A sheet of Sn3S5Se in Cm (2 layers) was studied in PBE+D3(BJ), where its calculated band gap Eg equals 1.07 eV.
intermetallic TaCu(11-20) surface in R-3m (film thickness 5.5 Å) was studied in RPBE, where its calculated band gap Eg equals 0.00 eV.
W2SeTe3 in Pm was studied in vdW-DF-cx, where its calculated band gap Eg equals 0.00 eV.
chalcopyrite BeSiN2(110) surface in I-42d (film thickness 5.8 Å) was studied in HSE06, where its calculated band gap Eg equals 4.29 eV.
Within HSE06@PBE, a sheet of 2H-WS2 in P63/mmc (2 layers) is found to have a calculated band gap Eg of 1.97 eV. When WS2 (2H, P63/mmc) is measured, the optical gap is 1.99 eV (monolayer, film, photoluminescence).
Within PBE+D3(BJ), a two-dimensional crystal of Mo5Se7Te3 in Cm (N = 2 layers) is found to have a calculated band gap Eg of 0.89 eV.
A two-dimensional crystal of 1T-PtSSe (N = 2 layers) was studied in r²SCAN, where its calculated band gap Eg equals 0.47 eV.
YLuO3 (yttrium lutetium oxide) in P3m1 was studied in PBEsol, where its calculated band gap Eg equals 4.31 eV.
wurtzite MgSe(11-20) surface (film thickness 6.3 Å) was studied in HSE06@PBE, where its calculated band gap Eg equals 3.78 eV. In experiments on bulk MgSe (zincblende, F-43m), the band gap is 4.0 eV.
intermetallic NiCdZnSn(11-20) surface in P3m1 (film thickness 6.3 Å) was studied in PBE, where its calculated band gap Eg equals 0.00 eV.
A (001)-oriented surface of RuNi2Si6 (ruthenium nickel silicide) in Immm (film thickness 5.8 Å) was studied in PBE, where its calculated band gap Eg equals 0.00 eV.
Te5Se(100) surface in C2 (film thickness 17.6 Å) was studied in r2SCAN+rVV10, where its calculated band gap Eg equals 0.59 eV.
Within PBE0, BAl5N6 in P1 is found to have a calculated band gap Eg of 5.63 eV.
Within HSE06@PBE, Ge2SeTe in P21/m is found to have a calculated band gap Eg of 0.40 eV.
A two-dimensional crystal of HfZr2Se6 (hafnium zirconium selenide) in R-3 (number of layers: 1) was studied in PBE, where its calculated band gap Eg equals 0.60 eV.
A two-dimensional crystal of Sb2Se2Te in R-3m (N = 2 layers) was studied in PBE+D3, where its calculated band gap Eg equals 0.44 eV.
ZB InP was studied in GW (G0W0 from PBE), where its calculated band gap Eg equals 0.84 eV. Measurements on it find a band gap of 1.3 eV (p-type).
Within optB88-vdW, Sn5Si3 (tin silicide) in P-43m is found to have a calculated band gap Eg of 0.00 eV.
Within PBEsol, NbTa5S4O4 in Pm is found to have a calculated band gap Eg of 0.00 eV.
Within HSE06@PBE, a two-dimensional crystal of In4Te2SeS in Pm (N = 2 layers) is found to have a calculated band gap Eg of 1.47 eV.
A (10-10)-oriented surface of ZrMoP (zirconium molybdenum phosphide) in P-62m (film thickness 11.9 Å) was studied in PBE, where its calculated band gap Eg equals 0.00 eV.
Within PBE0@PBE, a (010)-oriented surface of MgBe3O4 (magnesium beryllium oxide) in Cm (film thickness 5.7 Å) is found to have a calculated band gap Eg of 6.48 eV.
Within r²SCAN, a (110) thin film of FeN (iron nitride) (roughly 9 Å in thickness, outermost Fe sites occupied by Mn) is found to have a calculated band gap Eg of 0.00 eV.
A sheet of rhombohedral Bi2Te3 in R-3m (1 layer) was studied in r2SCAN+D3(BJ), where its calculated band gap Eg equals 1.30 eV. Measurements on Bi2Te3 (R-3m) find a band gap of 0.1 eV (film, 2 layers, Scanning tunnelling spectroscopy).
Within SCAN, Li2Na2SeS3 in P3m1 is found to have a calculated band gap Eg of 1.23 eV.
A two-dimensional crystal of GeSb2Se2Te2 in R3m (number of layers: 1) was studied in HSE06, where its calculated band gap Eg equals 0.88 eV.
A two-dimensional crystal of GaB3N3As in Cm (number of layers: 1) was studied in PBE+D3(BJ), where its calculated band gap Eg equals 0.38 eV.
A (11-20)-oriented surface of InGa3AlP5 (indium gallium aluminum phosphide) in R3m (film thickness 3.9 Å) was studied in r²SCAN, where its calculated band gap Eg equals 2.28 eV.
Within r²SCAN, Ta2WSi6 (tantalum tungsten silicide) in C222 is found to have a calculated band gap Eg of 0.00 eV.
A (11-20)-oriented surface of CdHgTe2 (cadmium mercury telluride) in R3m (film thickness 4.6 Å) was studied in WC, where its calculated band gap Eg equals 1.80 eV.
Within PBE, intermetallic Ni2Al5(11-20) surface in R-3m (film thickness 5.7 Å) is found to have a calculated band gap Eg of 0.00 eV.
GeTi3O8 in R3m was studied in HSE06, where its calculated band gap Eg equals 5.09 eV.